Simulation summary

PbSi$_{7}$C$_{8}$ (space group P3m1), +0.75% [0001] uniaxial strain; PET-MAD-S 1.6 (machine-learned potential); strain-induced change in total energy 0.779 meV/atom; uniaxial stress (+ tensile, − compressive) 3.044 GPa
ordered MoSe$_{0.5}$Te$_{1.5}$ (space group Pm), biaxially strained by -1% in the (001) plane; LDA; DOS near E$_{F}$ (about ±0.4 eV) 0.333 states/eV per atom; strain-induced change in total energy 2.514 meV/atom; ⟨σ$_{∥}$⟩ (tension positive) -1.717 GPa
In$_{2}$GeSiO$_{7}$ (space group Cm); SevenNet-0+D3(BJ) (machine-learned potential); B$_{0}$ 133 GPa
A-site-ordered perovskite CaCu$_{3}$Mn$_{4}$O$_{12}$; PBE; unit-cell parameter a 7.251 Å; ρ 5.596 g/cm³; ⟨d$_{NN}$⟩ 1.954 Å [measured: a = 7.241 Å (cubic perovskite-like, X-ray diffraction)]
ordered Hf$_{0.5}$Zr$_{0.5}$TaSi$_{2}$ (space group Pmm2), biaxially strained by +3% in the (001) plane; r²SCAN; DOS near E$_{F}$ (about ±0.2 eV) 0.353 states/eV per atom; strain-induced change in total energy 19.98 meV/atom; ⟨σ$_{∥}$⟩ (tension positive) 6.382 GPa
CoPt4Pd3Si8 (space group Pm), +1.2% uniaxial strain along [100]; PBEsol; theoretical band-gap energy 0.00 eV
CuSnO$_{2}$ (space group P4mm); r²SCAN+D3(BJ); DOS near E$_{F}$ (about ±0.2 eV) 0.374 states/eV per atom; average electron speed at the Fermi level 3.784 10⁵ m/s
Ti$_{2}$Si$_{3}$C$_{5}$ (space group R3m), biaxially strained by -2.4% in the (0001) plane; rSCAN (remark: doubtful); CBM effective mass 0.75 m₀
ZrSSe, 2D sheet, biaxial strain ε$_{∥}$ = +0.5%; HSE06; theoretical smallest valence-to-conduction band gap at the same k-point 2.063 eV
magnesium metasilicate (space group C2/m), +4.5% biaxial strain parallel to (001), zero out-of-plane strain; PBEsol; directional harmonic mean hole mass ⟨1/m$_{h}$*⟩⁻¹ 2.992 m₀; strain-induced change in total energy 35.81 meV/atom; ⟨σ$_{∥}$⟩ (tension positive) 11.60 GPa
Ba2TiSnO6 (space group P4/mmm), +0.75% biaxial strain in the (001) plane; PBE; theoretical band-gap energy 1.98 eV
hafnium(IV) chloride (space group C2/c); PBE+D3(BJ); formation energy from the elements -1.95 eV per atom [measured: HfCl4 (P2/c): formation enthalpy -237 kcal/mol (298 K)]
ordered Hf$_{0.25}$Ti$_{0.25}$Zr$_{0.5}$O$_{2}$ (space group I$\bar{4}$2m), biaxially strained by +1.5% in the (001) plane; PBEsol; frequency of the lowest Γ-point optical mode (negative values denote imaginary frequencies) 90.37 cm^-1; mean high-frequency relative permittivity 5.693; isotropically averaged refractive index n(λ → ∞) 2.386; birefringence (n$_{e}$ − n$_{o}$) -0.175
NbMo (space group Cmmm), +5.4% shear deformation between [010] and [001]; PBE; DOS near E$_{F}$ (about ±0.2 eV) 0.647 states/eV per atom; average electron speed at the Fermi level 7.287 10⁵ m/s; strain-induced change in total energy 17.63 meV/atom; shear stress τ 6.100 GPa
Cd5S2SeTe2 (space group I-4m2); PBE; unit-cell parameter a 4.446 Å; unit-cell edge length c 31.08 Å; ρ 5.191 g/cm³; ⟨d$_{NN}$⟩ 2.686 Å; shortest Te nearest-neighbour distance 2.833 Å; maximum first-shell bond length around tellurium 2.834 Å
potassium hexachloroniobate(V) (space group F$\bar{4}$3m); revPBE (remark: doubtful: it includes the strain energy of another functional's geometry); ΔE relative to P21 -1.96 meV/atom
YNi$_{2}$P$_{2}$ (space group I4/mmm); PBE (remark: doubtful: it includes the strain energy of another functional's geometry); formation energy from the elements -1.03 eV per atom
B$_{12}$GeC$_{2}$ (space group Cm), -2.4% [001] uniaxial strain; PBEsol; unit-cell parameter a 8.895 Å; cell length b 5.721 Å; unit-cell edge length c 5.443 Å; ρ 3.164 g/cm³; ⟨d$_{NN}$⟩ 1.645 Å; shortest Ge nearest-neighbour distance 1.919 Å
FeCoPtNi (space group Pmmm), +3% shear strain between [010] and [100]; PBEsol; net spin moment 1.39 μB per atom [measured: unstrained Fe0.25Co0.25Ni0.25Pt0.25 (alloy, Fm-3m): saturation moment per atom 1.456 μB (50 K, isothermal magnetization curve)]
B3 zinc monoxide; LDA; average volume per atom 11.5 Å^3/atom [measured: ZnO (P63mc): volume 11.90 Å³/atom (293 K, diffraction)]
Sc$_{2}$GaN$_{3}$ (space group C2/m), -2% [100] uniaxial strain; PBE (remark: doubtful); CBM effective mass 0.36 m₀
CuGaCl$_{4}$ (space group P2/m); PBE+D3(BJ); frequency of the lowest Γ-point optical mode (negative values denote imaginary frequencies) -34.79 cm^-1
ordered AlSe$_{0.5}$S$_{0.5}$ (space group R3m); PBE+D3(BJ); ε$_{s}$ 8.3
FeCo$_{2}$NiB$_{2}$ (space group Cm), +2.4% shear deformation between [010] and [100]; PBEsol; theoretical band-gap energy 0.00 eV